First-principles data

When MnPdAs [F-43m] is calculated with DFT-PBE, the largest site-resolved magnetic moment is 3.85 μ_B, the μ_0M is 0.88 T, the absolute value of the spin polarization at E_F is 54 % and the energy advantage of parallel spin alignment over the best alternative arrangement is 135 meV per magnetic atom. When VSeCl [P-3m1] is calculated with r2SCAN+rVV10, the E_form is -1.25 eV per atom. We ran a learned potential, on a structure that the potential relaxed and DFT didn't on Li4SmMg4Cd [P4/m] and found that its volume after relaxation with a machine-learning interatomic potential instead of DFT is 21.85 A^3/atom, its formation energy from a machine-learning potential on its own relaxed structure without DFT relaxation is -0.040 eV per atom and its ΔE_MLIP vs. competing phases (MLIP-relaxed, not DFT-relaxed) is 72 meV per atom. When cobalt(III) phosphate [Cc] is calculated with the filling of voids (a learned potential's choice of filling), the inserted Li per f.u. is 1. When Cs2KLuCl6 [Fm-3m] is calculated with DFT-PBE, the computed E_gap is 5.12 eV. We ran r2SCAN0 on aluminum orthoborate [C2/c] and found that its net magnetization is 0.00 μB/atom. When Sr2NiO2Cl2 [I4/mmm] is calculated with DFT-r2SCAN, the average volume per atom is 17.6 A^3/atom. We ran a study of an altermagnet's splitting in HSE06 (with r2SCAN+U's k-mesh correction) on LiMnCl3 [P6322] and found that its average altermagnetic spin splitting (HSE06) is 0.052 eV. We ran HSE06+D3 on lead(II) oxide [Pmn21] and found that its net magnetization is 0.00 μB/atom. We ran r2SCAN+D4 on PNH3F [P21/c] and found that its ρ is 1.71 g/cm^3. We ran DFT-HSE06 on CsPbSb [C2/m] and found that its computed E_gap is 0.00 eV. When Li3Ag2FeCl8 [C2/m] is calculated with r2SCAN+U, the net magnetization is 0.00 μB/atom. When c-sodium thiophosphate is calculated with DFT-r2SCAN, the E_form is -1.05 eV per atom. When lithium ditungstate [C2/m] is calculated with DFT-PBE, the average volume per atom is 23.6 A^3/atom. As measured, Li2W2O7 (P-1) has a volume of 12.26 Å³/atom (diffraction). When BaSrCuNbO6 [F-43m] is calculated with DFT-r2SCAN, the E_form is -2.54 eV per atom. We ran r2SCAN+rVV10 on Rb2LiScCl6 [Fm-3m] and found that its E_form is -2.43 eV per atom.